Calculations on Mo3VTe8 in P-6m2 (+1.5% biaxial strain in the (0001) plane) with rev-vdW-DF2 yield an atomic volume of 26 Å³ per atom.
Calculations on antifluorite magnesium silicide with SevenNet-0+D3(BJ) (machine-learned potential) yield an atomic volume of 21 Å³ per atom. In the lab, Mg2Si (Fm-3m) shows a volume of 21.22 Å³/atom (diffraction).